Computed values

SevenNet-0 (machine-learned potential) gives Heusler MnNi2Ge (Fm-3m) (at 5 GPa) a volume of 11.8 Å³ per atom.
GFN1-xTB (tight binding) gives trigonal GeSi₂ (P3m1) a volume of 22.7 Å³ per atom.
DFT (PBE) predicts that CdZnTe2 (Pmm2) (+1% biaxial strain in the (001) plane) has a volume of 33.0 Å³ per atom.
CHGNet 0.3.0 (machine-learned potential) predicts that trigonal PdTe₂ (P3̄m1) has a volume of 25.4 Å³ per atom. In experiments on PdTe2 (P-3m1), the volume is 23.90 Å³/atom (113 K, diffraction).
MACE-MPA-0 (machine-learned potential) gives orthorhombic Mg₆SeTe₅ (Cmmm) (+1.6% biaxial strain in the (001) plane) a volume of 26.4 Å³ per atom.
PET-OMat-S (machine-learned potential) gives trigonal Cu₂SbBr (P3m1) a volume of 23.0 Å³ per atom.
PBE+D3(BJ) predicts that WMoS3Te (Imm2) (-1.5% biaxial strain in the (010) plane) has a volume of 18.8 Å³ per atom.
DFT (PBEsol) predicts that tetragonal Ba₃In₂O₆ (I4/mmm) has a volume of 17.1 Å³ per atom. When it is measured, the volume is 17.29 Å³/atom (diffraction).
DFT (PBE) predicts that orthorhombic ordered W₀.₈Mo₀.₂N (Amm2) (+2% uniaxial strain along [010]) has a volume of 10.5 Å³ per atom.
SevenNet-l3i5 (machine-learned potential) gives orthorhombic Mg₂Sn₂STe₃ (Pmmm) (+3% biaxial strain in the (001) plane) a volume of 28.5 Å³ per atom.
DFT (PBE) predicts that halite (NaCl) has a volume of 22.9 Å³ per atom. When NaCl (Fm-3m) is measured, the volume is 22.19 Å³/atom (diffraction).
DFT (PBEsol) gives 2H-CuGaO2 (P63/mmc) a volume of 10.9 Å³ per atom. In experiments on CuGaO2 (R-3m), the volume is 11.32 Å³/atom (diffraction).
PET-OMAD-S (machine-learned potential) gives tetragonal InS (I4/mcm) a volume of 24.0 Å³ per atom. Measurements on InS (Pnnm) find a volume of 23.29 Å³/atom (diffraction).
DFT (PBEsol) gives tetragonal ZrTi₂N₂O (I4mm) (+1.5% biaxial strain in the (100) plane) a volume of 10.5 Å³ per atom.
SevenNet-0 (machine-learned potential) gives orthorhombic SnSi₂O₆ (C222) a volume of 16.6 Å³ per atom.
RPBE gives cubic perovskite SrNbO3 (Pm-3m) (at 5 GPa) a volume of 13.3 Å³ per atom. When SrNbO3 (Pnma) at ambient pressure is measured, the volume is 13.07 Å³/atom (diffraction).
MACE-MPA-0 (machine-learned potential) predicts that Mn2O3 (Ia-3) (+0.75% uniaxial strain along [001]) has a volume of 11.2 Å³ per atom. In the lab, unstrained Mn2O3 (Ia-3) shows a volume of 10.48 Å³/atom (diffraction).
DFT (PBE) gives cubic LiOsPb₂O₆ (Fm3̄m) a volume of 12.7 Å³ per atom.
DFT (PBE) predicts that tetragonal Li₂PtF₆ (P4₂/mnm) has a volume of 11.6 Å³ per atom. When Li2PtF6 (P42/mnm) is measured, the volume is 10.93 Å³/atom (150 K, diffraction).
PBEsol+D3(BJ) gives trigonal CaZn₂P₂ (P3̄m1) (+2% biaxial strain in the (0001) plane) a volume of 18.3 Å³ per atom. When unstrained CaZn2P2 (P-3m1) is measured, the volume is 19.31 Å³/atom (diffraction).
PET-OMat-S (machine-learned potential) gives monoclinic HfZrN (Pm) (+1.5% biaxial strain in the (001) plane) a volume of 16.0 Å³ per atom.
r²SCAN+D3(BJ) gives H2O (C2221) a volume of 8.3 Å³ per atom. In experiments on it, the volume is 8.13 Å³/atom (diffraction).
DFT (r2SCAN) gives tetragonal BiCuSeO (P4/nmm) (at 7.5 GPa) a volume of 16.1 Å³ per atom.
DFT (PBE) gives wurtzite ZnS (P63mc) a volume of 20.3 Å³ per atom. In experiments on ZnS (P63mc), the volume is 19.81 Å³/atom (diffraction).
DFT (PBE) gives monoclinic ordered Sn₀.₄Si₀.₆C (Cm) a volume of 12.6 Å³ per atom.
revPBE+D3(BJ) gives tetragonal Mg₅Zn₂O₇ (I4/mmm) a volume of 9.6 Å³ per atom.
MACE-MPA-0 (machine-learned potential) predicts that AgAlTe2 (I-42d) has a volume of 31.7 Å³ per atom. When it is measured, the volume is 29.31 Å³/atom (diffraction).
DFT (PBE) predicts that Hg4S2SeTe (P1) (P1 order with 58% unlike pairs) has a volume of 30.8 Å³ per atom.
DFT (PBEsol) gives tetragonal Pb₂HfSnO₆ (P4mm) a volume of 13.9 Å³ per atom.
CHGNet 0.3.0 (machine-learned potential) gives rhombohedral Li₂MgMn₃O₈ (R3̄m) a volume of 10.3 Å³ per atom.
MACE-MPA-0 (machine-learned potential) predicts that tetragonal Ti₂WC₃ (I4/mmm) has a volume of 10.2 Å³ per atom.
PBE+D3(BJ) predicts that tetragonal SnO₂ (I4̄2d) has a volume of 21.6 Å³ per atom. Measurements on SnO2 (P42/mnm) find a volume of 11.91 Å³/atom (diffraction).